Computed values

monoclinic S5 Se1 Sn4 Te2 in Pm, no. 6; PBE+D3(BJ); volume per atom 25.2 Å³/atom
monoclinic zirconium titanate in P2/c, no. 13; PET-MAD-S 1.6 (machine-learned potential); volume per atom 12.9 Å³/atom
AlNi in P4/mmm; revPBE; volume per atom 12.3 Å³/atom [lab value: AlNi (Pm-3m): volume = 11.96 Å³/atom (diffraction)]
fcc palladium; WC; volume per atom 14.7 Å³/atom [lab value: volume = 14.71 Å³/atom (diffraction)]